KNaSe (Pnma): calculated and measured properties

Volume
- calculated, hybrid DFT (HSE06): 28.24 Å³/atom
- calculated, DFT (r2SCAN): 27.95 Å³/atom
- calculated, DFT (PBE): 28.87 Å³/atom
- calculated, WC: 27.59 Å³/atom
- calculated, vdW-DF-cx: 28.08 Å³/atom
- calculated, MACE-MPA-0 (machine-learned potential): 28.62 Å³/atom
- calculated, r2SCAN+rVV10: 27.38 Å³/atom
- calculated, DFT (PBEsol): 27.42 Å³/atom
- experiment: 28.00 Å³/atom (diffraction)